Formula & Space group & Theory & Result & lab value \\
\hline
NaCs2AsBr6 & Fm-3m & HISS & calculated HISS band gap 3.51 eV; calculated Eg^dir − Eg (HISS) 0.25 eV & - \\
Y3Si6N11 & P4bm & HISS & calculated HISS band gap 4.93 eV; calculated Eg^dir − Eg (HISS) 0.06 eV & - \\
CuSCN & P63mc & HISS & calculated HISS band gap 3.66 eV; calculated Eg^dir − Eg (HISS) 0.46 eV & band gap = 3.6 eV \\
ZnAg2SiO4 & Pc & HISS & calculated HISS band gap 3.11 eV; calculated Eg^dir − Eg (HISS) 0.09 eV & - \\
wurtz-stannite CdAg2GeS4 & - & HISS & calculated HISS band gap 2.26 eV; calculated Eg^dir − Eg (HISS) 0.00 eV & CdAg2GeS4 (Pna21): band gap = 2.32 eV (UV/vis/NIR diffuse reflectance) \\
stannite Cu2ZnGeS4 & I-42m & HISS & calculated HISS band gap 2.16 eV; calculated Eg^dir − Eg (HISS) 0.00 eV & band gap = 2.25 eV (stannite, 300 K, direct) \\
AuCdCsS2 & Cmme & HISS & calculated HISS band gap 3.47 eV; calculated Eg^dir − Eg (HISS) 0.28 eV & AuCdCsS2 (phase not stated): band gap = 3.0 eV \\
B1 YN & - & HISS & calculated HISS band gap 1.63 eV; calculated Eg^dir − Eg (HISS) 0.50 eV & band gap = 1.5 eV \\
Ag3NaO2 & Ibam & HISS & calculated HISS band gap 2.37 eV; calculated Eg^dir − Eg (HISS) 0.00 eV & - \\
ZnAl2Se2S2 & C2 & HISS & calculated HISS band gap 3.96 eV; calculated Eg^dir − Eg (HISS) 0.10 eV & - \\
ordered Mg0.2Zn0.8O & P3m1 & HISS & calculated HISS band gap 3.63 eV; calculated Eg^dir − Eg (HISS) 0.00 eV & Mg0.2Zn0.8O (alloy, wurtzite, P63mc): optical gap = 3.75 eV (film, 300 K, nominal composition, Mg fraction 0.1725 by EDX, Tauc plot of absorption) \\
Mg2SrN2 & P-3m1 & HISS & calculated HISS band gap 3.64 eV; calculated Eg^dir − Eg (HISS) 0.03 eV & - \\
ordered CdSe0.8S0.2 & P3m1 & HISS & calculated HISS band gap 1.96 eV; calculated Eg^dir − Eg (HISS) 0.00 eV & - \\
Cu2ZnSiTe2S2 & C2 & HISS & calculated HISS band gap 2.22 eV; calculated Eg^dir − Eg (HISS) 0.00 eV & - \\
HgCu2SiSeS3 & Cm & HISS & calculated HISS band gap 1.85 eV; calculated Eg^dir − Eg (HISS) 0.00 eV & - \\
alpha-Al4SiC4 & - & HISS & calculated HISS band gap 2.37 eV; calculated Eg^dir − Eg (HISS) 0.79 eV & band gap = 2.5 eV (hexagonal wurtzite-type Al4SiC4, phase modulated spectroscopic ellipsometry) \\
PdK2C2 & P-3m1 & HISS & calculated HISS band gap 2.56 eV; calculated Eg^dir − Eg (HISS) 0.02 eV & optical gap = 2.55 eV (at the absorption edge's inflection point, at an unstated temperature, by diffuse reflectance, on a powder) \\
AgLaO2 & R-3m & HISS & calculated HISS band gap 4.63 eV; calculated Eg^dir − Eg (HISS) 0.04 eV & - \\
Ag2GeO3 & P212121 & HISS & calculated HISS band gap 2.01 eV; calculated Eg^dir − Eg (HISS) 0.00 eV & Ag2GeO3 (phase not stated): band gap = 1.8 eV \\
Al2Cu2SeS3 & C2 & HISS & calculated HISS band gap 3.41 eV; calculated Eg^dir − Eg (HISS) 0.00 eV & - \\
Ga15NbSe40 & P1 & HISS & calculated HISS band gap 2.16 eV & - \\
CaCd3O4 & Cmmm & HISS & calculated HISS band gap 2.46 eV; calculated Eg^dir − Eg (HISS) 0.00 eV & - \\
Ruddlesden-Popper SnBa2O4 & - & HISS & calculated HISS band gap 5.30 eV; calculated Eg^dir − Eg (HISS) 0.36 eV & - \\
Ca2SnO4 & Pbam & HISS & calculated HISS band gap 5.32 eV; calculated Eg^dir − Eg (HISS) 0.17 eV & band gap = 5.05 eV \\